Computed values

Sn3Ge12Si in R3m; DFT (r2SCAN); energy of formation: 0.05 eV/atom
Cs2CuIrCl6 in Fm-3m; DFT (r2SCAN); energy of formation: -1.30 eV/atom
Pb3GeSe4 in C2/m; rVV10; energy of formation: -0.32 eV/atom
Mn2NiIn3 in P4/mmm; DFT (r2SCAN); energy of formation: -0.04 eV/atom
Rh3Cu7 in Cm; DFT (r2SCAN) (remark: doubtful: it includes the strain energy of another functional's geometry); energy of formation: 0.05 eV/atom
MgHf2Ni4Al in P312; GAM (remark: doubtful: it includes the strain energy of another functional's geometry); energy of formation: -0.27 eV/atom
In4AsSb3 in I-42m; SOGGA; energy of formation: -0.05 eV/atom
ZnZrF6 in R-3; mBEEF; energy of formation: -3.46 eV/atom
In6N3PAs2 in P3m1, P3m1 order with 17% unlike pairs; DFT (PBEsol); energy of formation: 0.09 eV/atom
BaAgSeF in P4/nmm; DFT (PBEsol); energy of formation: -2.08 eV/atom
Ti5Pb in Cmmm; r2SCAN+SOC; energy of formation: -0.09 eV/atom
Co2FeSi in P42/mmc; optB88-vdW (remark: doubtful: it includes the strain energy of another functional's geometry); energy of formation: -0.23 eV/atom; vs lab value: Co2FeSi (Fm-3m): formation enthalpy -154 kJ/mol (powder, 298 K, high-temperature direct synthesis calorimetry)
Pt4GeS4Se in R3m; PET-OMat-S (machine-learned potential); energy of formation: 0.02 eV/atom
In2GaSb3 in C2/c; BEEF-vdW (remark: doubtful: it includes the strain energy of another functional's geometry); energy of formation: 0.08 eV/atom
PtCo3Al4 in P4/mmm; DFT (r2SCAN); energy of formation: -0.66 eV/atom
PtNiCuAl in Pmmm; RPA@r2SCAN; energy of formation: -0.56 eV/atom
Cs2PtTeO6 in P-3m1; DFT (r2SCAN); energy of formation: -1.33 eV/atom
ZrTiC2 in P-3m1; DFT (LDA); energy of formation: -0.86 eV/atom
WPt7 in Fm-3m; OFR2; energy of formation: -0.06 eV/atom
Hf3TaS2Se4Te2 in P3m1; rev-vdW-DF2; energy of formation: -1.03 eV/atom
MnIr8 in I4/mmm; PET-OMat-S (machine-learned potential); energy of formation: -0.07 eV/atom
HfTiMn3Ge4 in Fmm2; MACE-MPA-0 (machine-learned potential); energy of formation: -0.32 eV/atom
BaSn2 in P6/mmm; PET-OMat-S (machine-learned potential); energy of formation: -0.53 eV/atom
CdPb2SnTe3S in Pm; DFT (PBEsol); energy of formation: -0.35 eV/atom
TaNb7 in I4/mmm; hybrid DFT (HSE06); energy of formation: 0.00 eV/atom
SrAg2GeO4 in I222; DFT (r2SCAN); energy of formation: -1.58 eV/atom
ZrRu5Si4 in P4/mmm; DFT (PBEsol); energy of formation: -0.66 eV/atom
K2CaSnO4 in P2/m; SevenNet-l3i5 (machine-learned potential); energy of formation: -1.95 eV/atom
MgAl2B6 in P6/mmm; SCAN; energy of formation: -0.13 eV/atom
CoNi2Cu3Al6 in Pm; r2SCAN+rVV10 (remark: doubtful: it includes the strain energy of another functional's geometry); energy of formation: -0.44 eV/atom
C12H16Cl2AuN4O2 in P-1; MACE-MPA-0 (machine-learned potential) (remark: doubtful: it includes the strain energy of another functional's geometry); energy of formation: -0.26 eV/atom
Hf2ZrTiN4 in Pmmm; DFT (PBEsol); energy of formation: -1.88 eV/atom